Calculated properties

rhombohedral TaVCSi in R3m was studied in PBE, where its calculated energy band gap equals 0.00 eV.
tetragonal SnRuBa2O6 in P4/mmm was studied in SevenNet-l3i5 (machine-learned potential), where its E<sub>form</sub> equals -1.93 eV atom⁻¹.
Within HSE06@PBE, orthorhombic Y<sub>2</sub>In<sub>2</sub>AlN<sub>5</sub> in Imm2 (under 9 GPa) is found to have a calculated energy band gap of 2.68 eV.
β-cristobalite SiO<sub>2</sub> in I-42d (+1.5% (001) biaxial strain, out-of-plane dimension fixed) was studied in HSE06@PBE, where its calculated E<sub>g</sub>^dir equals 7.432 eV. As measured, unstrained SiO2 (P42/mnm) has an optical gap of 8.75 eV (single crystal, 290 K, optical absorption threshold).
Within PBE, hexagonal Ba<sub>2</sub>CuS<sub>3</sub> in P-6 (under 6 GPa) is found to have a unit-cell parameter a of 7.050 Å, a cell length c of 4.242 Å, a density of 3.950 g/cm^3, an avg. NN distance r<sub>NN</sub> of 2.411 Å, a smallest first-neighbour distance of barium of 2.881 Å and a longest Ba–X distance (X = first-shell neighbor) of 3.001 Å.
Within PBEsol, monoclinic PbCdS<sub>2</sub>O<sub>6</sub> in Pm ([001] axis strained uniaxially by +3%) is found to have an atomic volume of 13.6 Å³ per atom.
rhombohedral Na<sub>2</sub>BiSbO<sub>6</sub> in R3 (-1% equibiaxial strain in (0001)) was studied in HSE06@PBE, where its calculated E<sub>g</sub>^dir equals 3.125 eV.
GaScN2 in P-6m2 was studied in GW (G0W0@PBEsol), where its calculated E<sub>g</sub>^dir equals 1.203 eV.